Simulation summary

According to RPA, distorted rutile MoO2 (after r2SCAN+U structural relaxation) (remark: from bcc Mo and O₂ molecules) has a formation energy of -1.81 eV/atom. As measured, MoO2 (P21/c) has a formation enthalpy of -588.9 kJ/mol (298 K).
According to hybrid DFT (HSE06), La4Cu6MnS10 (space group #2) has a formation energy of -1.44 eV/atom.
According to B3LYP, pseudo-hollandite TlCr5Se8 has a formation energy of -0.84 eV/atom.
At the r2SCAN+D3 level, double perovskite Sr2CaWO6 (space group #14) shows a formation energy of -3.11 eV/atom.
At the r2SCAN+D3 level, rock-salt KH shows a formation energy of -0.33 eV/atom. As measured, it has a formation enthalpy of -57.74 kJ/mol (powder, 298.15 K, National Bureau of Standards evaluation of thermochemical measurements).
According to DFT (r2SCAN), B2 ScCu (space group #221) has a formation energy of -0.28 eV/atom.
At the DFT (PBE) level, TlSe-type TlInTe2 shows a formation energy of -0.37 eV/atom.
According to HSE06+D3, LBO (LiB3O5) has a formation energy of -2.54 eV/atom. In experiments on it, the formation enthalpy is -2335.9 kJ/mol (orthorhombic, 298 K).
According to rVV10, cubic Laves phase MgCu2 has a formation energy of -0.14 eV/atom. In experiments on MgCu2 (Fd-3m), the formation enthalpy is -33.9 kJ/mol (MgCu2 type (C15), 298 K).
According to HSEsol, ferruccite (NaBF4) has a formation energy of -3.13 eV/atom. Experiment gives it a formation enthalpy of -1843 kJ/mol, or -3.184 eV/atom (298 K, reaction calorimetry).
At the PBE0 level, rock-salt EuS (space group #225) shows a formation energy of -2.34 eV/atom. In experiments on it, the formation enthalpy is -451.9 kJ/mol, or -2.342 eV/atom (cubic, 298 K).
At the r2SCAN+U level, spinel ZnCo2O4 shows a formation energy of -1.44 eV/atom.